At the DFT-r2SCAN level, rhombohedral FeHf2Mn3 (space group R-3m) (biaxial ε∥ = +1.5%, (10-10) plane) shows a density of states within about 0.2 eV of the Fermi level of 0.594 states/eV per atom, a spin polarisation near the Fermi level of 27.95 % and a largest spin moment on one atom of 2.140 μB.

According to vdW-DF-cx, rhombohedral Mo2NiTi (space group R-3m) has a density of states within about 0.2 eV of the Fermi level of 1.317 states/eV per atom and a mean Fermi velocity of 2.634 10⁵ m/s.

At the DFT-r2SCAN level, trigonal LaO6SbTa (space group P312) shows a density of states within about 0.2 eV of the Fermi level of 0.456 states/eV per atom.

At the DFT-PBEsol level, orthorhombic AgZn5 (space group Cmmm) shows a density of states within about 0.2 eV of the Fermi level of 0.288 states/eV per atom.

According to DFT-PBEsol, rhombohedral HgS2Sn (space group R-3m) (external pressure of 1.5 GPa) has a density of states within about 0.2 eV of the Fermi level of 0.337 states/eV per atom and a mean Fermi velocity of 5.956 10⁵ m/s.

According to vdW-DF2, cubic SnTi3 (space group Pm-3m) (biaxial ε∥ = +1.6%, (001) plane) (remark: doubtful: the average over energy may be far from the value at the Fermi level itself, and can even change the other way) has a density of states within about 0.2 eV of the Fermi level of 1.638 states/eV per atom.

At the DFT-PBEsol level, orthorhombic Fe2MnSn3 (space group Cmmm) shows a density of states within about 0.2 eV of the Fermi level of 0.731 states/eV per atom, a spin polarisation near the Fermi level of -33.45 % and a largest spin moment on one atom of 2.228 μB.

According to HISS, cubic AuPd4Sc (space group F-43m) has a density of states within about 0.2 eV of the Fermi level of 0.421 states/eV per atom.

At the DFT-r2SCAN level, Sc2InS (space group R-3m) (+3% uniaxial strain along [1-100], other dimensions held) shows a density of states within about 0.2 eV of the Fermi level of 0.491 states/eV per atom, a mean Fermi velocity of 3.991 10⁵ m/s, an energy relative to the unstrained cell of 7.596 meV/atom and a uniaxial stress, positive in tension of 3.737 GPa.

According to vdW-DF2, Hf3Nb3Pt2 (space group Pmm2) (-1.5% uniaxial strain along [010]) has a density of states within about 0.2 eV of the Fermi level of 0.751 states/eV per atom, an energy relative to the unstrained cell of 3.590 meV/atom and a uniaxial stress, positive in tension of -3.867 GPa.

At the rMS-RPBEl level, HfVS2Se2 (space group P-3m1) shows a density of states within about 0.2 eV of the Fermi level of 0.285 states/eV per atom, a spin polarisation near the Fermi level of 83.07 % and a largest spin moment on one atom of 1.419 μB.

According to MS0, monoclinic HgPbSSe (space group P2/m) has a density of states within about 0.2 eV of the Fermi level of 0.230 states/eV per atom.

At the DFT-HSE06 level, GdAu6Si2 (space group P4/mmm) (remark: doubtful) shows a density of states within about 0.2 eV of the Fermi level of 0.277 states/eV per atom.

According to BEEF-vdW, monoclinic As4Ga2Sr3 (space group C2/m) has a density of states within about 0.2 eV of the Fermi level of 0.079 states/eV per atom.

According to DFT-r2SCAN, hexagonal AlTiZn (space group P63/mmc) has a density of states within about 0.2 eV of the Fermi level of 0.357 states/eV per atom.

According to DFT-r2SCAN, orthorhombic Pd2Pt6Si (space group Immm) (uniaxially strained by -1% along [010]) has a density of states within about 0.2 eV of the Fermi level of 0.978 states/eV per atom, an energy relative to the unstrained cell of 1.040 meV/atom and a uniaxial stress, positive in tension of -2.394 GPa.

At the DFT-HSE06 level, orthorhombic BiSb3Ti2 (space group Fmm2) shows a density of states within about 0.2 eV of the Fermi level of 0.197 states/eV per atom.

At the DFT-r2SCAN level, orthorhombic BaGe4Ni2SrZn2 (space group C222) shows a density of states within about 0.2 eV of the Fermi level of 0.471 states/eV per atom.

At the DFT (LDA) level, tetragonal Ni2RuSi2 (space group I4/mmm) shows a density of states within about 0.2 eV of the Fermi level of 0.447 states/eV per atom.

According to DFT-r2SCAN, monoclinic CoGePt3Si3 (space group Pm) (biaxial ε∥ = -1.6%, (010) plane) has a density of states within about 0.2 eV of the Fermi level of 0.259 states/eV per atom, an energy relative to the unstrained cell of 6.396 meV/atom and a mean in-plane stress, positive in tension of -4.439 GPa.

At the DFT-r2SCAN level, hexagonal Ni2SbSn (space group P-6m2) ((11-20) biaxial strain, ε∥ = +2.25%, ε⊥ = 0) shows a density of states within about 0.2 eV of the Fermi level of 0.510 states/eV per atom, a mean Fermi velocity of 6.369 10⁵ m/s, an energy relative to the unstrained cell of 13.95 meV/atom and a mean in-plane stress, positive in tension of 5.643 GPa.

According to DFT-PBEsol, tetragonal Al2Co4MoTa (space group P4/mmm) has a density of states within about 0.2 eV of the Fermi level of 0.772 states/eV per atom, a spin polarisation near the Fermi level of -20.08 %, a largest spin moment on one atom of 1.005 μB and an orbital moment of the most magnetic element of 0.045 μB.

According to r2SCAN+rVV10, rhombohedral As2Ga2S3Te3 (space group R3m) (biaxial ε∥ = +1%, (0001) plane) (remark: doubtful: the average over energy may be far from the value at the Fermi level itself, and can even change the other way) has a density of states within about 0.2 eV of the Fermi level of 0.105 states/eV per atom.

According to DFT-r2SCAN, hexagonal Co7Pd (space group P-6m2) ((10-10) biaxial strain, ε∥ = +1%, ε⊥ = 0) has a density of states within about 0.2 eV of the Fermi level of 0.790 states/eV per atom, a spin polarisation near the Fermi level of -68.42 % and a largest spin moment on one atom of 1.911 μB.

At the HISS level, VRu3 (space group Pm-3m) shows a density of states within about 0.2 eV of the Fermi level of 0.798 states/eV per atom, a mean Fermi velocity of 6.151 10⁵ m/s, a shear modulus (Hill average) of 165.2 GPa, a Young's modulus (Hill average) of 426.6 GPa, an elastic constant C11 of 490.2 GPa and an elastic constant C12 of 265.8 GPa.

At the WC level, A15 Cr3Ir (remark: doubtful: the average over energy may be far from the value at the Fermi level itself, and can even change the other way) shows a density of states within about 0.2 eV of the Fermi level of 1.478 states/eV per atom.

At the HSE06+D3(BJ) level, 3R-tantalum diselenide (external pressure of 6 GPa) shows a density of states within about 0.2 eV of the Fermi level of 0.579 states/eV per atom and a mean Fermi velocity of 3.890 10⁵ m/s.

According to HISS, Hf5Cd4Al (space group P4/mmm) (+1% biaxial strain in the (001) plane) has a density of states within about 0.2 eV of the Fermi level of 0.705 states/eV per atom and a mean in-plane stress, positive in tension of 0.680 GPa.

According to LDA+U, cubic O3PbV has a density of states within about 0.2 eV of the Fermi level of 0.296 states/eV per atom, a spin polarisation near the Fermi level of 100 % and a largest spin moment on one atom of 1.133 μB.

At the DFT (LDA) level, orthorhombic Al3Zn3Zr2 (space group Pmmm) ((100) biaxial strain, ε∥ = +1.5%, ε⊥ = 0) shows a density of states within about 0.2 eV of the Fermi level of 0.305 states/eV per atom.

In experiments on unstrained Fe3Sn (P63/mmc), the ordered moment is 2.27 μB (single crystal, for Fe, 2 K, SQUID saturation magnetisation per Fe). According to HSEsol, hexagonal Fe3Sn (space group P63/mmc) (biaxial ε∥ = +0.5%, (10-10) plane) has a density of states within about 0.2 eV of the Fermi level of 0.314 states/eV per atom, a spin polarisation near the Fermi level of -21.76 % and a largest spin moment on one atom of 3.016 μB.

According to DFT-PBEsol, monoclinic Ag2AuBi6Pd (space group P2) has a density of states within about 0.2 eV of the Fermi level of 0.424 states/eV per atom.